PBEsol+D3 predicts that MgZnGaAl2 (No. 107) has a V/N of 17.7 A^3/atom.
MACE-MPA-0 (machine-learned potential) predicts that Nb3Co4Zn (No. 166) has a V/N of 14.0 A^3/atom.
HSE06 hybrid DFT gives BaZnOS (No. 156) a V/N of 21.5 A^3/atom. In the lab, BaZnOS (Cmcm) shows a volume of 19.47 Å³/atom (240 K, diffraction).
PET-OMat-S (machine-learned potential) gives 3C-SiC (No. 216) (+3% (111) biaxial strain) a V/N of 11.1 A^3/atom. As measured, unstrained SiC (F-43m) has a volume of 10.35 Å³/atom (diffraction).
optB88-vdW predicts that Rb4AgH5 (R-3m) has a V/N of 21.8 A^3/atom.
DFT-LDA gives HgTe (No. 216) a V/N of 33.6 A^3/atom. As measured, it has a volume of 33.50 Å³/atom (diffraction).
DFT-LDA gives CrB4 (Immm) a V/N of 7.2 A^3/atom. When it is measured, the volume is 7.48 Å³/atom (293 K, diffraction).
r2SCAN meta-GGA predicts that Y4In2O (No. 139) has a V/N of 25.2 A^3/atom.
r2SCAN+rVV10 gives RhPSe (P213) (at 10 GPa) a V/N of 15.5 A^3/atom.
GGA-PBEsol gives ordered Ti2Mo0.5W0.5Al3 (No. 12) a V/N of 15.4 A^3/atom.
GGA-PBEsol predicts that YLuNbAsO8 (No. 119) has a V/N of 13.5 A^3/atom.
SOGGA11 predicts that Pd9InSb2 (No. 164) has a V/N of 16.6 A^3/atom.
BLYP predicts that K2PbHfTe4 (No. 10) (at a pressure of 1 GPa) has a V/N of 36.9 A^3/atom.
MACE-MPA-0 (machine-learned potential) predicts that TaZr2TiN4 (No. 65) has a V/N of 11.3 A^3/atom.
GGA-PBEsol gives Hf2TiCN (No. 160) a V/N of 13.2 A^3/atom.
r2SCAN meta-GGA gives LuWN3 (Ama2) a V/N of 14.2 A^3/atom.
r2SCAN meta-GGA gives ordered Mg0.5Hg0.5Se (No. 115) a V/N of 27.8 A^3/atom.
MS-PBEl gives TiSnO4 (No. 119) a V/N of 13.0 A^3/atom.
GGA-PBEsol gives Rb2PdOSe (No. 44) a V/N of 23.4 A^3/atom.
r2SCAN meta-GGA gives CaLaPtCu (No. 38) a V/N of 24.3 A^3/atom.
MACE-MPA-0 (machine-learned potential) predicts that TiAuGa (No. 216) (-2.4% (001) biaxial strain) has a V/N of 18.8 A^3/atom.
WC predicts that K2Li2SnSe4 (No. 12) has a V/N of 24.4 A^3/atom.
r2SCAN meta-GGA predicts that Au3In (No. 25) has a V/N of 18.7 A^3/atom. Measurements on Au3In (Pmmn) find a volume of 17.98 Å³/atom (diffraction).
GGA-PBEsol predicts that AgNaSn2F6 (R3) has a V/N of 15.2 A^3/atom.
r2SCAN meta-GGA predicts that VO3 (No. 182) has a V/N of 11.2 A^3/atom.
PET-OMat-S (machine-learned potential) gives ordered Ga0.5Al0.5N (No. 160) (+1% [11-20] uniaxial strain) a V/N of 11.3 A^3/atom.
r2SCAN meta-GGA predicts that ordered Sr0.5Ca0.5F (No. 166) has a V/N of 23.0 A^3/atom.
GGA-PBEsol gives PdGe (No. 166) a V/N of 17.1 A^3/atom. In experiments on PdGe (Pnma), the volume is 15.75 Å³/atom (diffraction).
PET-OMat-S (machine-learned potential) predicts that Ba2Cu3AgO4 (No. 12) (at a pressure of 3 GPa) has a V/N of 16.8 A^3/atom.
GFN1-xTB (tight binding) gives Ga3VO7 (No. 160) (-1% (11-20) biaxial strain) a V/N of 11.8 A^3/atom.
r2SCAN+D3(BJ) predicts that ZrPt2S2Se4 (No. 156) has a V/N of 21.6 A^3/atom.
r2SCAN+SOC predicts that Ti3MoAl4 (No. 12) has a V/N of 15.7 A^3/atom.